{"formula": "B2 CuZn", "xc": "PBE+D3", "average volume per atom [Å³ per atom]": 12.4, "experiment": "volume 12.77 Å³/atom (diffraction)"}
{"formula": "RuB2", "sg": "Fddd", "xc": "optB88-vdW", "remark": "doubtful", "average DOS within approximately ±0.2 eV of the Fermi level [states/eV per atom]": 0.055}
{"formula": "rhombohedral SnN3", "sg": "#166", "xc": "DFT-PBEsol", "remark": "doubtful", "basal-plane resistivity due to electron-phonon scattering at 300 K [μΩ·cm]": 105.9, "phonon contribution to the c-axis resistivity at 300 K [μΩ·cm]": 37.55, "λ": 0.702, "electronic mean free path at T = 300 K [nm]": 22.41}
{"formula": "monoclinic Y2InCu3O6", "sg": "#12", "xc": "DFT-PBEsol", "ΔE_f [eV per atom]": -2.01}